formula	space group	functional	remark	volume [Å³/atom]	measured
ZrTi2C3	I4/mmm, tetragonal	r2SCAN meta-GGA	-	11.2	-
Fe2Co2Pd4As3P	Fmm2, orthorhombic	GGA-PBEsol	-	13.2	-
Sb3As5Se12	Pm, monoclinic	rev-vdW-DF2	-	25.6	-
Ta8Ru	I4/mmm, tetragonal	PET-OMAD-S (machine-learned potential)	-	17.1	-
CV2	P-3m1, trigonal	r2SCAN meta-GGA	-	10.8	CV2 (Pbcn): volume = 10.99 Å³/atom (diffraction)
AuPO4 (gold(III) phosphate)	I-4, tetragonal	GGA-PBEsol	-	12.5	-
CuSbSF2	Cmcm, orthorhombic	GGA-PBEsol	-	16.7	-
Na2InGaS4	I-4	GGA-PBEsol	-	24.3	-
TiMoVO6	P42nm	r2SCAN meta-GGA	-	10.3	-
RbNaCuAs	Ama2, orthorhombic	PET-OMat-S (machine-learned potential)	-	27.3	-
Cd3HgSe3S	Amm2	HSE06 hybrid DFT	-	28.3	-
RhAsTe	P213, cubic	GGA-PBEsol	-	19.4	-
Ca2Pd2Bi	P4/mbm, tetragonal	PET-MAD-S 1.6 (machine-learned potential)	doubtful: it relaxed to a cell whose proportions differ from the given one's by over 8%	23.3	-
ScInCS	P2/m, monoclinic	GGA-PBEsol	-	15.7	-
Al3GaPAs2Sb	P1, triclinic	PET-OMat-S (machine-learned potential)	-	24.4	-
Cs4IrO4	C2/m	SevenNet-0 (machine-learned potential)	-	26.5	-
FePt4Ni3	I4/mmm, tetragonal	r2SCAN meta-GGA	-	13.3	-
Hf2Ru6C	Fm-3m, cubic	MACE-MPA-0 (machine-learned potential)	-	14.4	-
MoSTe	Imm2, orthorhombic	r2SCAN+rVV10	-	22.4	-
lukechangite Na3Ce2C4O12F	-	GGA-PBEsol	-	11.4	volume = 11.51 Å³/atom (diffraction)
Mn2FeAl3	P4/mmm, tetragonal	SevenNet-0 (machine-learned potential)	-	12.3	-
Sr2Mg2AgAu3Zn2	C2	PET-MAD-S 1.6 (machine-learned potential)	-	22.3	-
BeP2	C2/c	PET-OMAD-S (machine-learned potential)	-	15.5	-
Y5S6	C2/m, monoclinic	MACE-MPA-0 (machine-learned potential)	-	23.0	-
3R-tantalum disulfide	-	r2SCAN+D3(BJ)	-	19.4	TaS2 (Fmm2): volume = 35.06 Å³/atom (diffraction)
FeCo2Ni2	P-1, triclinic	EAM (force field)	-	11.1	-
CoCuAl2	Fm-3m	GGA-PBEsol	-	12.0	-
MgZnV2O6	Amm2, orthorhombic	GGA-PBEsol	-	13.9	-
InGaAsSb	P3m1	MACE-MPA-0 (machine-learned potential)	-	29.8	-
Ga2PAs	Pmc21, orthorhombic	BEEF-vdW	-	22.5	-
La2AgAs2S	C2/m, monoclinic	SevenNet-0 (machine-learned potential)	-	25.8	-
La2FeRhSi4	Pm	GGA-PBEsol	-	18.0	-